Computed values

Within PBE, cubic BaSrHfSnO₆ (F4̄3m) (remark: doubtful) is found to have a hole conductivity effective mass (directional harmonic mean) of 1.214 m_e.
orthorhombic Ni₆Sn₂BiSb (Pmm2) was studied in PBEsol, where its average DOS within approximately ±0.2 eV of the Fermi level equals 0.520 states/eV per atom.
Within PW91, NaLaHf2O6 (P4/mmm) (at 9 GPa) is found to have a theoretical lowest direct bandgap of 3.791 eV.
Within PBEsol, trigonal PbSi₃C₄ (P3m1) (+0.75% uniaxial strain along [11-20]) is found to have a volume per atom of 12.1 Å3/atom.
Within PBEsol, monoclinic K₂BiSbTe₄ (C2/m) is found to have an average electron effective mass of 0.14 m_e.
CuPt-type InGaP₂ (+3% biaxial strain in the (0001) plane) was studied in GW (G₀W₀@PBE), where its theoretical lowest direct bandgap equals 0.985 eV. Measurements on unstrained InGaP2 (R3m) find a band gap of 1.8 eV (spontaneously ordered sample, approximate value).
trigonal silica (P3₁21) (at 5 GPa) was studied in rigid-ion Morse (force field), where its volume per atom equals 11.5 Å3/atom. As measured, SiO2 (P3221) at ambient pressure has a volume of 12.57 Å³/atom (diffraction).
Within r²SCAN, monoclinic RuNiSi₂ (P2₁) is found to have a volume per atom of 12.0 Å3/atom.
Within PBEsol0, aluminum nitride (on the lattice of GaN) is found to have a theoretical lowest direct bandgap of 5.265 eV. Experimentally, unstrained AlN (adamantine, P63mc) has a band gap of 6.2 eV (300 K).
Within PBEsol, LiTaO3 (R-3c) (at 12 GPa) is found to have a cell length a of 5.075 angstrom, a c-axis length of 13.37 angstrom, a density of 7.879 g/cm³, a mean NN distance of 1.886 angstrom, a minimum first-shell distance around Li of 1.868 angstrom and a first-shell Li bond distance (max.) of 1.868 angstrom. Experiment gives LiTaO3 (R3c) at ambient pressure a density of 7.5 g/cm³ (single crystal). Experiment gives LiTaO3 (trigonal, R-3c) at ambient pressure a = 5.22, c = 13.763 Å.
trigonal CdZn₃S₄ (P3m1) (+6.75% shear strain between [0001] and [11-20]) was studied in PBE, where its average electron effective mass equals 0.16 m_e.
hexagonal Sc₂V (P6̄m2) was studied in SevenNet-0 (machine-learned potential), where its GH equals 15.18 GPa, its Young's modulus (Voigt–Reuss–Hill average) equals 41.88 GPa, its second-order elastic constant C11 equals 86.68 GPa, its second-order elastic constant C12 equals 62.02 GPa, its second-order elastic constant C13 equals 30.33 GPa and its second-order elastic constant C33 equals 103.2 GPa.
cubic Ni₂MnGe (Fm3̄m) (on the lattice of Ni2MnSn) was studied in r²SCAN, where its net magnetic moment μ equals 1.16 μ_B/atom.
Within PBE, Hf2VRu3As3 (Ima2) is found to have an enthalpy of formation of -0.61 eV/atom.
Within GLLB-SC, cubic germanium nitride (Fd3̄m) (on the lattice of Si3N4) is found to have an average electron effective mass of 0.38 m_e.
Within SevenNet-0 (machine-learned potential), RuFe2Co (P4/mmm) (remark: doubtful: it relaxed to a cell whose proportions differ from the given one's by over 8%; without LO-TO splitting) is found to have a top zone-centre optical mode of 272 1/cm.
Within PBE, hexagonal Y₂ZrN₂S₂ (P6̄m2) is found to have a hole conductivity effective mass (directional harmonic mean) of 0.261 m_e.
Within revTPSS, trigonal Si₂CGe (P3m1) is found to have a theoretical band gap of 0.00 eV.
Within AM05, rhombohedral Y₂CdP₂Br₂ (R3m) is found to have an average electron effective mass of 0.21 m_e.
A two-dimensional (2D) nanosheet of HfZr₂S₆ (+3% uniaxial strain in its plane, at right angles to a shortest lattice vector) was studied in PBEsol, where its EA equals 5.28 eV.
Within PBE, monoclinic CuAg₂TeS₃Cl (Cm) (remark: without LO-TO splitting) is found to have a top zone-centre optical mode of 333 1/cm.
cubic La₄Al₃FeO₁₂ (Im3̄m) was studied in PBE, where its largest local magnetic moment (spin contribution) equals 0.891 μB.
Within LDA, monoclinic AgInCl₄ (C2/m) is found to have a volume per atom of 23.2 Å3/atom.
Within LAK, orthorhombic HfNb₂TiO₈ (Cmm2) (remark: doubtful) is found to have a spin polarisation in the vicinity of the Fermi level of 90.10 %.